Simulation summary

With N12, we obtain for VIrCoGa [F-43m] a formation energy per atom of -0.47 eV atom⁻¹.
With OFR2, we obtain for L21 MnCo₂Al a formation energy per atom of -0.41 eV atom⁻¹. Experiment gives MnCo2Al (alloy, Pm-3m) a formation enthalpy of -110.4 kJ/mol (298 K, high-temperature direct synthesis calorimetry).